According to vdW-DF, Mg2Sn4S5Se (space group Pmm2) has a volume of 25.2 Å³/atom.
According to r2SCAN, BeCd$_{2}$Zn$_{2}$Se$_{5}$ (space group Imm2) has a lowest optical phonon at the zone centre (negative if imaginary) of 36.67 cm⁻¹, a mean electronic relative permittivity of 6.339 and a long-wavelength refractive index (mean over directions) of 2.518.
According to PET-MAD-S 1.6 (machine-learned potential), Hg2ZnSeTe2 (space group I-4m2) has an elastic constant C44 of 24.22 GPa, a Poisson's ratio (Hill average) of 0.334, a longitudinal speed of sound in a polycrystal of 3.049 km/s, a transverse speed of sound in a polycrystal of 1.523 km/s and an elastic Debye temperature of 161.7 K.
According to AM05, Pb$_{3}$GeO$_{6}$ (space group R$\bar{3}$) has a lowest optical phonon at the zone centre (negative if imaginary) of 80.90 cm⁻¹.
At the PBEsol level, AlZr$_{3}$ (space group P$\bar{6}$m2) (keeping the MgZr$_{3}$ lattice) (remark: doubtful) shows a resistivity from phonons at 300 K (in the basal plane) of 156.4 μΩ cm, a resistivity from phonons at 300 K (along c) of 131.8 μΩ cm, an electron-phonon coupling constant λ of 2.782 and an electrons' mean free path at 300 K of 1.099 nm. In the lab, unstrained AlZr3 (Pm-3m) shows a resistivity of 93 μΩ cm (293 K).
According to r2SCAN, SrCuSi (space group P6$_{3}$/mmc) has a density of states within about 0.2 eV of the Fermi level of 0.641 states/eV per atom.
According to r2SCAN, CaAg5 (space group F-43m) has a formation energy of -0.15 eV/atom.
According to HISS, Ag$_{3}$BiS$_{2}$Te$_{2}$ (space group C2) (remark: doubtful) has a theoretical band gap of 0.41 eV.
According to r2SCAN, Cd$_{4}$HgS$_{5}$ (space group I$\bar{4}$) (remark: without LO-TO splitting) has a highest zone-center phonon frequency of 288 cm-1.
At the HSE06 level, wurtzite BP (+1.6% [11$\bar{2}$0] uniaxial strain) shows a theoretical band gap of 1.68 eV. When unstrained BP (F-43m) is measured, the band gap is 2.1 eV.
At the PBEsol level, Ba$_{2}$V$_{3}$O$_{9}$ (space group P2$_{1}$) (+0.75% [001] uniaxial strain) shows a volume of 14.7 Å³/atom. Experimentally, unstrained Ba2V3O9 (P21) has a volume of 14.70 Å³/atom (diffraction).
At the PBEsol level, Si$_{3}$C$_{2}$ (space group Cm) (+0.8% (001) biaxial strain) shows a volume of 11.8 Å³/atom.
According to PBEsol, Pb$_{2}$Se$_{3}$S (space group Fmm2) has a volume of 25.4 Å³/atom.
At the rVV10 level, Cu2AlGaCl8 (space group C2) (remark: doubtful: it includes the strain energy of another functional's geometry) shows a formation energy of -1.18 eV/atom.
At the PBEsol level, GeSi5 (space group Imm2) (+1% uniaxial strain along [001]) shows a longest distance from Ge to its first shell of neighbours of 2.404 Å and a mean transverse strain of -0.275 %.
According to r2SCAN, PbSiO$_{3}$ (space group Pm$\bar{3}$m) (-4.5% (001) biaxial strain) has a volume of 9.9 Å³/atom. When unstrained PbSiO3 (P2/c) is measured, the volume is 14.79 Å³/atom (diffraction).
According to HSE06, Zr$_{2}$PdSi$_{2}$ (space group Immm) has a density of states within about 0.2 eV of the Fermi level of 0.451 states/eV per atom.
According to HSE06, KAuH$_{2}$ (space group Immm) has a formation energy of -0.11 eV/atom.
According to HSE06, LaRu2GeP (space group I4mm) has a theoretical band gap of 0.00 eV.
At the r2SCAN0 level, PbO$_{2}$ (space group Pnnm) (P = 4.5 GPa) (remark: doubtful) shows a theoretical band gap of 1.35 eV. Measurements on PbO2 (β, P42/mnm) at ambient pressure find an optical gap of 1.7 eV.
According to HSE06, tetragonal zircon BiVO4 (space group I41/amd) (+1.5% biaxial strain in the (001) plane) has a lattice constant a of 7.421 Å, a lattice constant c of 6.354 Å, a density of 6.149 g/cm³, a mean distance to the nearest neighbour of 1.827 Å, a shortest distance from V to its first shell of neighbours of 1.704 Å and a longest distance from V to its first shell of neighbours of 1.704 Å. Measurements on unstrained BiVO4 (dreyerite, I41/amd) find a density of 6.25 g/cm³ (X-ray). Measurements on unstrained BiVO4 (dreyerite, zircon type, I41/amd) find a = 7.303 Å (single crystal, X-ray diffraction).
At the r2SCAN level, Y$_{2}$LuAlS$_{6}$ (space group R3) shows a static dielectric constant of 16.2.
At the HSE06 level, Sr$_{3}$AsP (space group P3m1) (remark: doubtful: it includes the strain energy of another functional's geometry) shows an energy of mixing from Sr3P2 and Sr3As2 in the P-3m1 structure of 2.620 meV/atom.
According to r2SCAN, KNaPb$_{2}$Br$_{6}$ (space group R3) (+0.8% [1$\bar{1}$00] uniaxial strain) has a mean transverse strain of -0.318 %.